Simulation summary

When the (10-10) surface of IrCuAl<sub>2</sub> intermetallic [P6<sub>3</sub>mc, hexagonal] (10.8 Å film) is calculated with PBE, the vacuum work function is 4.17 eV.

When a free-standing 2D crystal of Zn<sub>3</sub>SiSe [P3m1, trigonal] (1 layer) is calculated with r2SCAN+rVV10 (remark: doubtful), the vacuum work function is 4.65 eV.

We ran BLYP on the (100) surface of ruthenium silicide Ru<sub>5</sub>Si<sub>3</sub> [Pbam, orthorhombic] (5.2 Å film) and found that its vacuum work function is 3.89 eV.

When the (001) surface of tungsten molybdenum silicide W<sub>2</sub>MoSi<sub>6</sub> [C222, orthorhombic] (6.6 Å film) is calculated with HSE03, the vacuum work function is 4.37 eV.

When Al<sub>2</sub>InGaTe<sub>3</sub>Se (010) [Immm, orthorhombic] (8.8 Å film) is calculated with r2SCAN, the vacuum work function is 4.37 eV.

We ran LDA on δ′-NbN (10-10) [P6<sub>3</sub>/mmc, hexagonal] (7.8 Å film) and found that its vacuum work function is 3.37 eV. In experiments on NbN (phase not stated), the work function is 3.92 eV.

When a (0001) slab of tantalum silicide TaSi<sub>2</sub> (about 9 Å thick, with Sn for the outermost Si) is calculated with optB86b-vdW, the vacuum work function is 4.29 eV.

When the (010) surface of WMo2C3 [Cm] (5.8 Å film) is calculated with r2SCAN, the vacuum work function is 4.43 eV.

When the (100) surface of TiTaAl4 [P2/m] (6.0 Å film) is calculated with r2SCAN, the vacuum work function is 4.24 eV.

We ran PBE+D3(BJ) on a sheet of 3R-NbSe2 [R3m] (3 layers) (remark: doubtful: the result may have an error that comes from the set-up or the analysis) and found that its vacuum work function is 5.55 eV. In experiments on NbSe2 (P63/mmc), the work function is 5.9 eV.

We ran PBEsol on the (100) surface of cesium manganese phosphide CsMnP [P4/nmm, tetragonal] (5.7 Å film) and found that its vacuum work function is 2.18 eV.

When Ca incorporated on the In sublattice in a sheet of bismuth indium selenide BiInSe<sub>3</sub> (under -0.8% of biaxial strain in its plane, 1 in 7) is calculated with PBE (remark: doubtful), the vacuum work function is 6.26 eV.

When a (10-10) slab of tantalum molybdenum nitride TaMo<sub>3</sub>N<sub>4</sub> (about 7 Å thick, with C for the outermost N) is calculated with PBEsol, the vacuum work function is 4.83 eV.

We ran PBE on the (100) surface of RhNiAs [P4/nmm] (8.9 Å film) and found that its vacuum work function is 4.85 eV.

We ran PBEsol on 4H hexagonal Ag (0001) (7.0 Å film) (remark: doubtful) and found that its vacuum work function is 4.57 eV. Measurements on Ag (phase not stated) find a work function of 4.3 eV (vacuum work function).

When a sheet of CuHFCl [R3m] (3 layers) is calculated with PBE+D3(BJ) (remark: doubtful), the vacuum work function is 9.47 eV.

We ran r2SCAN on the (010) surface of titanium molybdenum nitride Ti<sub>3</sub>MoN<sub>2</sub> [Imm2, orthorhombic] (4.1 Å film) and found that its vacuum work function is 3.30 eV.

When the (001) surface of Ru<sub>2</sub>Al<sub>3</sub> intermetallic [I4/mmm, tetragonal] (14.4 Å film) is calculated with PBEsol, the vacuum work function is 3.36 eV.

When a free-standing 2D crystal of NbSSe [P-3m1, trigonal] (2 layers) is calculated with LDA, the vacuum work function is 5.93 eV.

We ran PBEsol on PtSeTe (11-20) [P3m1, trigonal] (7.8 Å film) and found that its vacuum work function is 5.05 eV.

When the (11-20) surface of titanium molybdenum carbide TiMoC [P3m1, trigonal] (4.5 Å film) is calculated with RPBE, the vacuum work function is 2.93 eV.

We ran PBE on a (001) slab of titanium silicide TiSi<sub>2</sub> (about 7 Å thick, with W for the outermost Si) and found that its vacuum work function is 4.89 eV.

We ran LDA on a (111) slab of Sc<sub>3</sub>Al intermetallic (about 10 Å thick, with Ni for the outermost Sc) and found that its vacuum work function is 4.50 eV.

When the (11-20) surface of lithium vanadium oxide LiVO<sub>2</sub> [R-3m, rhombohedral] (4.1 Å film) is calculated with r2SCAN, the vacuum work function is 3.02 eV.